{"formula": "TaCo2Te3", "sg": "P21/m", "case": "sheet, 2 layers", "xc": "vdW-DF", "calculated band gap [eV]": 0.00}
{"formula": "Nb13Pd3", "sg": "Amm2, orthorhombic", "case": "molybdenum at the niobium position (site 5 of 7), 1 out of 26", "xc": "r²SCAN+rVV10", "density of states within about 0.4 eV of the Fermi level [states/eV per atom]": 0.846}
{"formula": "Ti2TaGe6", "sg": "C222, orthorhombic", "case": "(001)-oriented surface, t_film = 6.7 Å", "xc": "HISS", "density of states within about 0.2 eV of the Fermi level [states/eV per atom]": 0.575}
{"formula": "iron thioindate", "sg": "I-42m, tetragonal", "case": "(101)-oriented surface, t_film = 4.9 Å", "xc": "PBEsol", "surface energy [J/m²]": 0.36}
{"formula": "Y2MnAsO8", "sg": "I-4m2, tetragonal", "case": "(100)-oriented surface, t_film = 3.5 Å", "xc": "PBEsol", "largest spin moment on one atom [μB]": 1.436}
{"formula": "YRhPdZn", "sg": "F-43m, cubic", "case": "(110)-oriented surface, t_film = 6.8 Å", "xc": "r2SCAN", "mean distance to the nearest neighbour [Å]": 2.713, "distance between the film's outermost nuclei [Å]": 4.912, "shortest distance between two atoms [Å]": 2.629}
{"formula": "TaWMoP3", "sg": "Pmm2, orthorhombic", "xc": "r²SCAN+D3(BJ)+SOC", "density of states within about 0.4 eV of the Fermi level [states/eV per atom]": 0.349}
{"formula": "Na2MnSnSe4", "sg": "P-4, tetragonal", "case": "neutral interstitial copper atom, periodic cell with 32 atoms", "xc": "B1WC", "remark": "doubtful", "net spin moment of the cell [μB]": 1}
{"formula": "palladium", "case": "silicon substitutional, 1 out of 27", "xc": "HSE06", "density of states within about 0.4 eV of the Fermi level [states/eV per atom]": 1.149}
{"formula": "Ba2Sn3O8", "sg": "C2/m, monoclinic", "case": "(110)-oriented surface, t_film = 11.4 Å", "xc": "PBEsol", "ionization potential [eV]": 4.99}
{"formula": "TaV2Ge6", "sg": "C222, orthorhombic", "case": "(001)-oriented surface, t_film = 19.8 Å", "xc": "r2SCAN", "calculated band gap [eV]": 0.00}
{"formula": "Mg2CdTe3", "sg": "Cc, monoclinic", "xc": "r²SCAN+D3(BJ)-ATM", "volume [Å³ per atom]": 33.8}
{"formula": "Pd2Ni", "sg": "I4/mmm, tetragonal", "case": "(001)-oriented surface, t_film = 5.4 Å", "xc": "WC", "density of states within about 0.2 eV of the Fermi level [states/eV per atom]": 1.447, "spin polarisation near the Fermi level [%]": -65.07, "largest spin moment on one atom [μB]": 0.913}
{"formula": "lutetium tantalate", "sg": "C2/m, monoclinic", "experiment": "LuTaO4 (P2/c): volume 11.92 Å³/atom (diffraction)", "xc": "r2SCAN", "volume [Å³ per atom]": 14.7}
{"formula": "orthorhombic InS", "sg": "Pnnm", "xc": "PET-MAD-S 1.6 (machine-learned potential)", "shear modulus (Hill average) [GPa]": 20.43, "Young's modulus (Hill average) [GPa]": 50.19, "Poisson's ratio (Hill average)": 0.229, "longitudinal speed of sound in a polycrystal [km/s]": 3.433, "transverse speed of sound in a polycrystal [km/s]": 2.036, "elastic Debye temperature [K]": 230.4}
{"formula": "PtIn2", "sg": "Fm-3m, cubic", "case": "gallium at the indium position, 1 out of 16", "xc": "r²SCAN+SOC", "density of states within about 0.4 eV of the Fermi level [states/eV per atom]": 0.408}
{"formula": "HfVSnS6", "sg": "Cm, monoclinic", "case": "two-dimensional (2D) nanosheet, 2-layer-thick film", "xc": "r²SCAN+rVV10", "largest spin moment on one atom [μB]": 1.115}
{"formula": "MoNi2", "sg": "I4/mmm", "case": "(001) surface, 10.7 Å film", "xc": "LDA", "density of states within about 0.2 eV of the Fermi level [states/eV per atom]": 1.053}
{"formula": "BaAg4Sb2", "sg": "P42/mnm, tetragonal", "xc": "WC", "volume [Å³ per atom]": 23.5}
{"formula": "ZrCoPt2", "case": "(100) film, about 8 Å thick ({110} on the underlying tetragonal axes), with Ni for the outermost Co", "xc": "HSE06", "remark": "doubtful", "work function [eV]": 4.44}
{"formula": "Zn4SeTe3", "sg": "P-43m, cubic", "case": "arsenic at the selenium position, 1 out of 4", "xc": "HSE06", "remark": "doubtful", "substitution energy [eV]": 2.12}
{"formula": "PbFCl-type NdSF", "case": "(001)-oriented surface, t_film = 13.6 Å", "xc": "PBEsol", "mean distance to the nearest neighbour [Å]": 2.618, "distance between the film's outermost nuclei [Å]": 11.73, "shortest distance between two atoms [Å]": 2.493}
{"formula": "Pd15CuIn4", "sg": "P4/mmm, tetragonal", "xc": "r2SCAN", "density of states within about 0.4 eV of the Fermi level [states/eV per atom]": 0.743}
{"formula": "LaCoN3", "sg": "P-1, triclinic", "case": "(100)-oriented surface, t_film = 8.1 Å", "xc": "HSE06", "surface energy [J/m²]": 0.58}
{"formula": "Y5ZrN6", "sg": "C2/m, monoclinic", "case": "(010)-oriented surface, t_film = 10.2 Å", "xc": "r2SCAN", "surface energy [J/m²]": 2.16}
{"formula": "Pb2Sn2SSe3", "sg": "P4mm", "case": "(110) surface, 11.9 Å film", "xc": "HSE06", "ionization potential [eV]": 4.35}
{"formula": "Ga2AlPAs2", "sg": "Imm2, orthorhombic", "case": "(010)-oriented surface, t_film = 5.9 Å", "xc": "PBEsol", "surface energy [J/m²]": 0.74}
{"formula": "TiNiAg", "sg": "I4mm, tetragonal", "case": "(110)-oriented surface, t_film = 6.7 Å", "xc": "HSE06", "remark": "doubtful: it includes the strain energy of another functional's geometry", "surface energy [J/m²]": 1.72}
{"formula": "Ba2UCoO6", "sg": "Fm-3m, cubic", "xc": "GAM", "formation energy [eV per atom]": -2.31}
{"formula": "Sr2Pt4Ga3Sn", "sg": "P-4m2, tetragonal", "xc": "r2SCAN", "density of states within about 0.4 eV of the Fermi level [states/eV per atom]": 0.457}
{"formula": "Ge2Si5", "sg": "Cm, monoclinic", "case": "neutral vacant germanium site (site 2 of 4), periodic cell with 42 atoms", "xc": "r2SCAN", "calculated gap between filled and empty levels [eV]": 0.000}
{"formula": "InGa2Al2P5", "sg": "Cm", "xc": "PBEsol", "remark": "without LO-TO splitting", "highest zone-center phonon frequency [cm⁻¹]": 439}